1. RbBiO2 [R-3m]: r²SCAN cell volume per atom 18.6 Å³/atom
2. BeB₂C₂ [Pmmn]: GGA-PBE formation energy per atom -0.10 eV per atom
3. Ir₂W₇Ca [P4/mmm]: GGA-PBE magnetization M 0.00 Bohr magnetons per atom
4. FeKF₄ [P-6m2]: r2SCAN+U crystal density 2.08 g/cm³, ΔE vs. competing phases 85 meV per atom
5. MnWO4 [C2/m]: r2SCAN+rVV10 cell volume per atom 10.5 Å³/atom [observed: MnWO4 (P2/c): volume = 11.53 Å³/atom (diffraction)]
6. TcMnBa₂O₆ [R-3m]: r2SCAN+U formation energy per atom -2.48 eV per atom
7. CaCdSe₂O₆ [P2₁/c]: r²SCAN formation energy per atom -1.56 eV per atom
8. ZnCr5S8 [I-4m2]: r²SCAN crystal density 3.83 g/cm³, ΔE vs. competing phases 17 meV per atom, E_coh 4.07 eV per atom
9. CsRhF7 [R3]: r²SCAN crystal density 3.73 g/cm³, ΔE vs. competing phases 72 meV per atom, E_coh 3.15 eV per atom
10. perovskite RhSmO₃: GGA-PBE (remark: 4f moments left out) magnetization M 0.00 Bohr magnetons per atom
11. SrNaSb [P-62m]: r²SCAN cell volume per atom 31.9 Å³/atom
12. AlLu₃O₆ [P2₁/c]: HSE magnetization M 0.00 Bohr magnetons per atom
13. LiNaF₂ [Pna2₁]: r²SCAN crystal density 2.71 g/cm³, E_coh 4.12 eV per atom
14. Ni₂La₃O₇ [I4/mmm]: r²SCAN crystal density 7.19 g/cm³, ΔE vs. competing phases 1 meV per atom, E_coh 6.18 eV per atom, DOS(EF) 0.14 per eV per atom
15. BiNaO₃ [Pnna]: r²SCAN shear modulus of elasticity 41.2 GPa, Young's modulus E 107 GPa
16. ScTeI [Pmmn]: HSE computed VBM–CBM gap 1.40 eV
17. WLa₂O₆ [I-42m]: HSE cell volume per atom 16.6 Å³/atom [observed: WLa2O6 (Pmn21): volume = 15.04 Å³/atom (298 K, diffraction)]
18. Th2N2Te [P-3m1]: GGA-PBE computed direct gap Eg^dir 0.86 eV
19. MnCuNaTe₂ [Fdd2]: r²SCAN maximum local magnetic moment 4.25 Bohr magnetons, magnetic polarization J 0.00 T, lowest energy among non-FM spin configurations, referenced to FM -76 meV per magnetic atom
20. Hg₃Rb₂F₉ [P-3m1]: r²SCAN crystal density 5.94 g/cm³, E_coh 2.71 eV per atom, DOS(EF) 0.267 per eV per atom
21. EuLiSb [P-6m2]: r2SCAN+rVV10 magnetization M 2.33 Bohr magnetons per atom
22. AuEuSi [Imm2]: r²SCAN shear modulus of elasticity 44 GPa, Young's modulus E 112 GPa
23. rhombohedral FeF₃, transition: Néel: r2SCAN+U magnetic disordering energy 68 meV per spin, local magnetic moment size in the magnetically disordered state relative to the ordered state 101 %, P(spin-disordered) − P(spin-ordered) 0.6 GPa
24. Sc₄Ba₃O₉ [R-3]: HSE computed direct gap Eg^dir 5.32 eV